First-principles data

According to r2SCAN+SOC, ZrFeRhGa (F-43m) has an electronic density of states near the Fermi level (within about 0.2 eV) of 0.105 states/eV per atom.

According to DFT (r2SCAN), orthorhombic LaTiO3 (Pnma) has a lattice parameter a of 5.602 Å, a b-axis lattice constant of 7.893 Å and a lattice parameter c of 5.556 Å. In experiments on LaTiO3 (Pnma), a = 5.634, b = 5.616, c = 7.915 Å (orthorhombic perovskite, GdFeO3-type, 293 K, Pbnm setting, high-resolution neutron powder diffraction, on the paper's own axes).

According to r2SCAN+rVV10, ordered SnTe0.625S0.375 (Cm) has a CBM effective mass of 0.18 m_0.

At the DFT (PBEsol) level, Al substituting for Si (site 1 of 4) in TiSi2C3 (Cm) (substitution level 1/16) (remark: doubtful: the cell isn't fully relaxed) shows a ΔE_sub of 1.5 eV.